Calculated properties

Ca2CdZnS4 in I-42m by DFT-r2SCAN → calculated density 3.04 g/cm^3, energy relative to competing phases 213 meV/atom, cohesion energy 3.77 eV atom⁻¹
corundum-type Ti$_2$O$_3$ in R$\bar{3}$c, (0001) surface plane by r2SCAN+rVV10 → surface energy per unit area 2.07 J m-2
La$_2$Pd$_5$Ge$_2$ (lanthanum palladium germanide) in R$\bar{3}$m by DFT-r2SCAN → elastic shear modulus 29 GPa, tensile modulus 80 GPa
K2UO4 in I4/mmm, no spin by r2SCAN+rVV10 → volume 17.5 Å³/atom; vs observed: K2UO4 (I4/mmm): volume = 17.62 Å³/atom (diffraction)
Hf2Zr8ZnSb5 in I422 by DFT-r2SCAN → heat of formation -0.72 eV atom⁻¹
Tm$_3$Ag$_3$Sb$_4$ (thulium silver antimonide) in I$\bar{4}$3d by DFT-r2SCAN → volume 23.8 Å³/atom
Fe$_3$Ni$_4$Ga intermetallic in P4/mmm by DFT-r2SCAN → maximum local magnetic moment 3.06 μ_B, saturation magnetisation μ_0M_s 1.43 T, absolute spin polarisation at the Fermi level 50 %, energy of the lowest non-ferromagnetic order relative to the ferromagnetic state 38 meV per magnetic atom
Al$_3$BC in P6$_3$/mmc by DFT-HSE06 → heat of formation -0.17 eV atom⁻¹